Calculated properties

formula & symmetry & theory & result & lab value \\
\hline
BiCuZrS4 & No. 74 & r2SCAN & electronic permittivity 11.2; ionic permittivity 18.9; refractive index 3.35; birefringence 0.049; reflectance below the gap 0.292; electronic polarisability 28.8 Å³ per formula unit & - \\
Li2Cu2TeO6 & No. 12 & HSE06 & electronic permittivity 3.60; refractive index 1.90; birefringence 0.378; reflectance below the gap 0.096; electronic polarisability 13.1 Å³ per formula unit & - \\
LiZr2(AsO4)3 & No. 167 & HSE06 & electronic permittivity 2.93; refractive index 1.71; birefringence 0.032; reflectance below the gap 0.069; electronic polarisability 25.3 Å³ per formula unit & - \\
Ba3IrO6 & No. 12 & HSE06 & electronic permittivity 4.78; refractive index 2.19; birefringence 0.058; reflectance below the gap 0.138; electronic polarisability 22.4 Å³ per formula unit & - \\
CaLaCuSeS2 & No. 63 & HSE06 & electronic permittivity 5.79; refractive index 2.41; birefringence 0.167; reflectance below the gap 0.171; electronic polarisability 21.1 Å³ per formula unit & - \\
ZnIn2S4 & No. 186 & r2SCAN and r2SCAN+rVV10 & electronic permittivity 6.80; ionic permittivity 5.06; refractive index 2.61; birefringence 0.102; reflectance below the gap 0.199; electronic polarisability 25.0 Å³ per formula unit & ZnIn2S4 (R3m): refractive index = 2.5 (single crystal, at 480 nm, interference fringes at 10 micrometre wavelength); ZnIn2S4 (layered): electronic permittivity = 6 (in the basal plane, 300 K, infrared) \\
BiNbF10 & P-1 & HSE06 & electronic permittivity 2.26; refractive index 1.50; birefringence 0.021; reflectance below the gap 0.041; electronic polarisability 12.5 Å³ per formula unit & - \\
CsSi(P2O7)F & P21 & r2SCAN & electronic permittivity 2.35; ionic permittivity 3.35; refractive index 1.53; birefringence 0.017; reflectance below the gap 0.044; electronic polarisability 13.0 Å³ per formula unit & - \\